| Crystal | Space group | System | expt. | Theory | Remark | Result |
|---|---|---|---|---|---|---|
| 211 MAX phase Cr2AlC | - | - | - | optB86b-vdW | - | elastic constant C33 358 GPa; elastic constant C44 136 GPa; elastic constant C66 142 GPa |
| Ba9SrTi10O30 | P4, #75 | - | - | r²SCAN+rVV10 | - | volume 12.7 Å³/atom |
| scheelite-type PbWO4 | I41/a | on the r2SCAN structure | - | diffusion Monte Carlo | - | cohesive energy 5.67 eV per atom |
| ZnSb2O6 | P42/mnm | on the r2SCAN structure | band gap 3.38 eV (tri-rutile, single crystal, optical absorption) | G0W0 from r²SCAN, plus r²SCAN's shift by spin-orbit coupling | - | theoretical least direct gap 3.25 eV |
| monazite LaPO4 | - | - | - | revPBE+D3 | - | electronic permittivity 3.56 |
| Ba4Ru3O10 | Cmce, #64 | - | ordered moment 1 μB (for Ru, neutron powder diffraction) | RPBE | - | spin moment of Ru 0.89 μB |
| orthorhombic YFeO3 | - | structure optimized with r2SCAN+U | band gap 2.6 eV | PBEsol with ACBN0's U's | - | theoretical band gap 2.20 eV |
| Tl2TeI6 | P21/c, #14 | - | volume 40.12 Å³/atom (diffraction) | PBEsol | - | volume 39.0 Å³/atom |
| Sr4V2O4(Se2O5)(SeO3)4 | Fdd2 | - | a = 12.158, b = 25.161, c = 12.859 Å (296 K, diffraction, on the paper's own axes) | rVV10 | - | lattice constant a 12.257 Å; lattice constant b 25.229 Å; lattice constant c 12.846 Å |
| BaV6O11 | P63/mmc, #194 | - | - | rVV10 | - | spin moment of V 1.30 μB |
| DyCuGe | P63mc, #186 | - | - | LDA | - | longitudinal speed of sound 4.63 km/s; transverse speed of sound 2.70 km/s; Debye temperature 340 K |
| alpha-alane (AlH3) | - | - | AlH3 (Pnnm): volume 9.52 Å³/atom (293 K, diffraction) | PET-OMat (a learned potential that was trained on PBE), at its own relaxed structure and not DFT's | - | volume 8.7 Å³/atom |
| KPb2Cl5 | P21/c, #14 | - | - | vdW-DF-cx | it relaxed far from the starting structure; without LO-TO splitting | highest zone-center phonon 214 cm-1 |
| phenakite-type Li2BeF4 | - | - | formation enthalpy -2272.7 kJ/mol (hexagonal, 298 K) | LAK | - | formation energy -3.38 eV/atom |
| hauerite (MnS2) | Pa-3 | - | - | r²SCANh | in its own antiferromagnetic order | magnetic moment 0.00 μB/atom |
| CaMgSi | Pnma, #62 | - | - | AM05 | - | formation energy -0.43 eV/atom |
| Ba2YCu3O7 | Pmmm, #47 | - | volume 13.25 Å³/atom (diffraction) | rVV10 | - | volume 13.8 Å³/atom |
| RbPb2Cl5 | P21/c, #14 | - | - | revTPSS | - | formation energy -1.41 eV/atom |
| LaNi12B6 | Cmc21, #36 | - | a = 9.598, b = 7.414, c = 11.075 Å (diffraction, on the paper's own axes) | r²SCAN+D4 | - | lattice constant a 9.509 Å; lattice constant b 7.328 Å; lattice constant c 10.964 Å |
| η-TiNi3 | P63/mmc, #194 | - | formation enthalpy -140 kJ/mol (D024) | PET-OMat (a learned potential that was trained on PBE), at its own relaxed structure and not DFT's | - | formation energy -0.48 eV/atom |
| MnP-type CrAs | - | - | - | vdW-DF3-opt2 | - | formation energy -0.19 eV/atom |
| YAlO3 | Pnma, #62 | - | bulk modulus 192 GPa (isothermal equation of state from diffraction to 8.8 GPa) | PBE+D3 | - | bulk modulus 198 GPa |
| Heusler Pd2HfIn | - | - | - | optB88-vdW | - | magnetic moment 0.00 μB/atom |
| TlGaTe2 | I4/mcm, #140 | - | - | OFR2 | - | formation energy -0.40 eV/atom |
| CuN3 | I41/a, #88 | - | formation enthalpy 67.23 kcal/mol, or 0.7288 eV/atom | OFR2 | - | formation energy 0.59 eV/atom |
| TlCl | Pm-3m | on the r2SCAN+rVV10 structure | refractive index 2.198 (cubic, at 750 nm) | PBEsol | on the structure from r²SCAN+rVV10, of the electrons alone, at long wavelengths | refractive index 2.39; birefringence 0.000 |
| K3Cr2P3S12 | P21/c, #14 | - | - | r²SCAN0 | it relaxed far from the starting structure | lattice constant a 9.889 Å; lattice constant b 12.439 Å; lattice constant c 19.391 Å; cell angle β 113.74 degrees |
| monazite-type SrSeO4 | - | - | b = 7.34 Å (single crystal, single-crystal X-ray diffraction, on the paper's own axes) | vdW-DF-cx | - | lattice constant a 6.865 Å; lattice constant b 7.358 Å; lattice constant c 8.666 Å; cell angle β 127.04 degrees |
| cubic BaZrO3 | - | - | highest zone-centre phonon 516 cm⁻¹ (cubic perovskite, single crystal, infrared reflectivity with Kramers-Kronig analysis) | r²SCAN+D4 | without LO-TO splitting | highest zone-center phonon 501 cm-1 |
| NaSmP2S6 | P21/c | on the r2SCAN structure | - | HLE17 | 4f levels left out | theoretical least direct gap 3.22 eV |
| tetragonal BiOBr | P4/nmm, #129 | - | - | PBE0 | the highest polar mode's | TO phonon at Γ 501 cm⁻¹ |
| KAsSe2 | Cc, #9 | - | - | RPBE | - | theoretical least direct gap 1.76 eV |